According to r²SCAN, Ta8AlGaGe2 (P422) (-1.2% biaxial strain in the (001) plane) has a lattice parameter along the a axis of 6.195 Å, a lattice parameter c of 5.179 Å, a theoretical density of 14.12 g/cc, an average nearest-neighbor distance of 2.635 Å, a minimum distance from Ta to its nearest neighbors of 2.658 Å and a longest Ta–X distance (X = first-shell neighbor) of 3.313 Å.
When H4NF (solid, P63mc) is measured, the density is 1.009 g/cm³ (298 K). According to HSE, H₄NF-III has a lattice parameter along the a axis of 3.289 Å, a theoretical density of 1.728 g/cc, an average nearest-neighbor distance of 1.164 Å, a minimum distance from N to its nearest neighbors of 1.034 Å and a longest N–X distance (X = first-shell neighbor) of 1.034 Å.
At the r²SCAN level, Li₄CaSb₂ (R3̄m, No. 166) shows a lattice parameter along the a axis of 4.666 Å, a lattice parameter c of 24.36 Å, a theoretical density of 3.377 g/cc and an average nearest-neighbor distance of 2.824 Å.
At the r²SCAN level, ScInGa₂N₄ (P2/m, No. 10) ([001] axis strained uniaxially by +1%) shows a lattice parameter along the a axis of 5.393 Å, a lattice parameter b of 3.123 Å, a lattice parameter c of 5.450 Å, a theoretical density of 6.832 g/cc, an average nearest-neighbor distance of 2.173 Å and a minimum distance from N to its nearest neighbors of 2.130 Å.
According to r²SCAN, RuCu₈ (I4/mmm, No. 139) (external pressure of 6 GPa) has a lattice parameter along the a axis of 7.574 Å, a lattice parameter c of 3.576 Å, a theoretical density of 9.867 g/cc, an average nearest-neighbor distance of 2.491 Å, a minimum distance from Ru to its nearest neighbors of 2.544 Å and a longest Ru–X distance (X = first-shell neighbor) of 2.549 Å.
According to HSE06+D3, HRhS₂ (Pmn2₁, No. 31) (+2% (010) biaxial strain) has a lattice parameter along the a axis of 3.596 Å, a lattice parameter b of 7.631 Å, a lattice parameter c of 4.681 Å, a theoretical density of 4.345 g/cc, an average nearest-neighbor distance of 1.853 Å and a minimum distance from Rh to its nearest neighbors of 2.365 Å.
Experiment gives TiGe2 (Fddd) a = 8.611, b = 5.031, c = 8.789 Å (powder XRD, on the paper's own axes). Experiment gives unstrained TiGe2 (TiSi2 type, Fddd) a density of 6.69 g/cm³ (X-ray). At the r²SCAN level, C54 TiGe₂ (+1% (001) biaxial strain) shows a lattice parameter along the a axis of 5.096 Å, a lattice parameter b of 8.711 Å, a lattice parameter c of 8.700 Å, a theoretical density of 6.643 g/cc, an average nearest-neighbor distance of 2.616 Å and a minimum distance from Ge to its nearest neighbors of 2.616 Å.
According to r²SCAN, CdZnGe₂As₄ (I4̄, No. 82) has a lattice parameter along the a axis of 5.819 Å, a lattice parameter c of 11.29 Å, a theoretical density of 5.412 g/cc and an average nearest-neighbor distance of 2.468 Å.
According to r²SCAN, Na₂PbI₄ (Cmmm, No. 65) (-2.4% (001) biaxial strain) has a lattice parameter along the a axis of 8.920 Å, a lattice parameter b of 12.72 Å, a lattice parameter c of 4.669 Å, a theoretical density of 4.769 g/cc, an average nearest-neighbor distance of 3.200 Å and a minimum distance from Na to its nearest neighbors of 3.180 Å.
At the r²SCAN level, MgHfZnGa (Pmmm, No. 47) (+0.75% (010) biaxial strain) shows a lattice parameter along the a axis of 3.920 Å, a lattice parameter b of 4.125 Å, a lattice parameter c of 4.328 Å, a theoretical density of 8.018 g/cc, an average nearest-neighbor distance of 2.845 Å and a minimum distance from Zn to its nearest neighbors of 2.845 Å.
At the r²SCAN level, In₅N₃P₂ (R3̄m, No. 166) shows a lattice parameter along the a axis of 3.496 Å, a lattice parameter c of 44.37 Å, a theoretical density of 7.191 g/cc and an average nearest-neighbor distance of 2.474 Å.
According to r²SCAN, B₃P₂Sb (P3m1, No. 156) (+0.5% (0001) biaxial strain) has a lattice parameter along the a axis of 3.400 Å, a lattice parameter c of 8.311 Å, a theoretical density of 4.314 g/cc, an average nearest-neighbor distance of 1.997 Å, a minimum distance from P to its nearest neighbors of 1.921 Å and a longest P–X distance (X = first-shell neighbor) of 2.062 Å.
At the r²SCAN level, AgCu7 (P4/mmm) shows a lattice parameter along the a axis of 2.633 Å, a lattice parameter c of 14.08 Å, a theoretical density of 9.397 g/cc and an average nearest-neighbor distance of 2.521 Å.
According to r²SCAN, WMo₂Si₆ (C222, No. 21) has a lattice parameter along the a axis of 4.587 Å, a lattice parameter b of 7.940 Å, a lattice parameter c of 6.589 Å, a theoretical density of 7.532 g/cc and an average nearest-neighbor distance of 2.556 Å.
Experimentally, VTe2 (P-3m1) has a = 3.689, c = 6.405 Å (CdI2 type). At the r2SCAN+D3(BJ) level, 1T-VTe2 (P-3m1) shows a lattice parameter along the a axis of 3.698 Å, a lattice parameter c of 6.492 Å, a theoretical density of 6.613 g/cc, an average nearest-neighbor distance of 2.708 Å, a minimum distance from Te to its nearest neighbors of 2.708 Å and a longest Te–X distance (X = first-shell neighbor) of 2.708 Å.
At the r²SCAN level, Sc₄IrZn₃ (P4/mmm, No. 123) shows a lattice parameter along the a axis of 4.648 Å, a lattice parameter c of 6.616 Å, a theoretical density of 6.601 g/cc and an average nearest-neighbor distance of 2.839 Å.
According to GGA-PBEsol, NbWRu₆Si₄ (I4/mmm, No. 139) ([001] axis strained uniaxially by -0.5%) has a lattice parameter along the a axis of 4.084 Å, a lattice parameter c of 18.88 Å, a theoretical density of 10.50 g/cc, an average nearest-neighbor distance of 2.520 Å, a minimum distance from Nb to its nearest neighbors of 2.756 Å and a longest Nb–X distance (X = first-shell neighbor) of 3.216 Å.
When unstrained AlAsO4 (P3221) is measured, a = 5.027, c = 11.213 Å (293 K, X-ray diffraction). When unstrained AlAsO4 (trigonal, P3121) is measured, the density is 3.25 g/cm³ (298 K). At the HSE level, quartz-type AlAsO₄ (+0.75% (0001) biaxial strain) shows a lattice parameter along the a axis of 5.148 Å, a lattice parameter c of 11.30 Å, a theoretical density of 3.187 g/cc, an average nearest-neighbor distance of 1.682 Å, a minimum distance from Al to its nearest neighbors of 1.747 Å and a longest Al–X distance (X = first-shell neighbor) of 1.750 Å.
At the r²SCAN level, MgCdSSe (P3m1, No. 156) (+2% (0001) biaxial strain) shows a lattice parameter along the a axis of 4.271 Å, a lattice parameter c of 20.01 Å, a theoretical density of 3.904 g/cc, an average nearest-neighbor distance of 2.568 Å, a minimum distance from Mg to its nearest neighbors of 2.539 Å and a longest Mg–X distance (X = first-shell neighbor) of 2.592 Å.
Experiment gives Ba5Nb4O15 (P-3m1) a = 5.788, c = 11.778 Å (5H). At the r²SCAN level, hexagonal perovskite Ba₅Nb₄O₁₅ shows a lattice parameter along the a axis of 5.811 Å, a lattice parameter c of 11.82 Å, a theoretical density of 6.237 g/cc and an average nearest-neighbor distance of 2.097 Å.
At the r²SCAN level, Mg3ZnO4 (P3m1) shows a lattice parameter along the a axis of 3.239 Å, a lattice parameter c of 10.41 Å, a theoretical density of 3.551 g/cc and an average nearest-neighbor distance of 1.970 Å.
According to r²SCAN, MoN₂ (P6₃/mmc, No. 194) has a lattice parameter along the a axis of 2.915 Å, a lattice parameter c of 7.725 Å, a theoretical density of 7.240 g/cc, an average nearest-neighbor distance of 1.618 Å, a minimum distance from Mo to its nearest neighbors of 2.091 Å and a longest Mo–X distance (X = first-shell neighbor) of 2.091 Å.
At the r²SCAN level, V₆AlSn (Pm3̄, No. 200) shows a lattice parameter along the a axis of 4.861 Å, a theoretical density of 6.525 g/cc and an average nearest-neighbor distance of 2.400 Å.
According to HSE06+D3, Bi₂Se₂IBr (Pm, No. 6) ([001] axis strained uniaxially by +1.6%) has a lattice parameter along the a axis of 6.598 Å, a lattice parameter b of 4.187 Å, a lattice parameter c of 7.557 Å, a theoretical density of 6.227 g/cc, an average nearest-neighbor distance of 2.896 Å and a minimum distance from I to its nearest neighbors of 3.226 Å.